First-principles data

| Crystal | Symmetry | Case | Theory | Mean atomic volume [Å^3/atom] | experiment |
|---|---|---|---|---|---|
| Ga3Al3N5P | P3m1 | under uniaxial strain of -0.5% in the [1-100] direction | PET-MAD-S 1.6 (machine-learned potential) | 12.1 | - |
| Al3GaAs4 | P3m1 | - | GFN1-xTB (tight binding) | 22.2 | - |
| Zn2SSe | F-43m | - | DFT-PBE | 21.8 | - |
| LuF3 | P-3m1 | - | DFT-PBE | 13.8 | - |
| FeCoNi2 | F-43m | - | DFT-PBE | 11.2 | - |
| GeV4C4Sn | P3m1 | - | MACE-MPA-0 (machine-learned potential) | 13.4 | - |
| hcp Ru | P63/mmc | - | rev-vdW-DF2 | 13.6 | volume 13.57 Å³/atom (diffraction) |
| In3Al5P8 | P3m1 | - | DFT-PBEsol | 22.2 | - |
| GaAl3N4 | P3m1 | under uniaxial strain of +1.6% in the [0001] direction | LAK | 10.9 | - |
| α-Li2O | - | under an applied pressure of 1.5 GPa | DFT-PBE | 8.4 | Li2O (Fm-3m) at ambient pressure: volume 8.23 Å³/atom (diffraction) |
| SbTaF8 | P2/m | - | PBE+D3(BJ) | 15.5 | - |
| La4Y2O9 | C2/m | -2.25% biaxial strain in the (100) plane | DFT-r2SCAN | 15.1 | - |
| Cu2PbGeS4 | I-4 | +2.4% biaxial strain in the (001) plane | PET-MAD-S 1.6 (machine-learned potential) | 22.0 | - |
| WNb3 | P4/mmm | ε_biax = -0.8% in the (100) plane | revPBE | 17.7 | - |
| h-BN | - | under uniaxial strain of +1% in the [0001] direction | optB88-vdW | 9.1 | unstrained BN (P63/mmc): volume 9.04 Å³/atom (diffraction) |
| K2BiSbTe4 | C2/m | - | PET-OMat-S (machine-learned potential) | 37.3 | - |
| NaCuSe | P4/nmm | under uniaxial strain of +1.2% in the [110] direction | RPBE | 20.7 | unstrained NaCuSe (P4/nmm): volume 19.11 Å³/atom (diffraction) |
| Li2TaNbO6 | R-3 | ε_biax = +1.2% in the (0001) plane | DFT (LDA) | 10.4 | - |
| In3AlGa2As6 | P31m | - | DFT (LDA) | 24.7 | - |
| FeNi3Si2 | P-3m1 | - | MACE-MPA-0 (machine-learned potential) | 10.9 | - |
| dhcp Al | P63/mmc | +1% biaxial strain in the (0001) plane | DFT-PBE | 16.8 | unstrained Al (Fm-3m): volume 16.41 Å³/atom (diffraction) |
| Ge3Si | C2/m | under uniaxial strain of +2% in the [001] direction | DFT (LDA) | 21.7 | - |
| Ga3AlN4 | P3m1 | - | GFN1-xTB (tight binding) | 12.8 | - |
| CdSe | P63/mmc | - | PET-OMat-S (machine-learned potential) | 24.1 | CdSe (P63mc): volume 28.05 Å³/atom (diffraction) |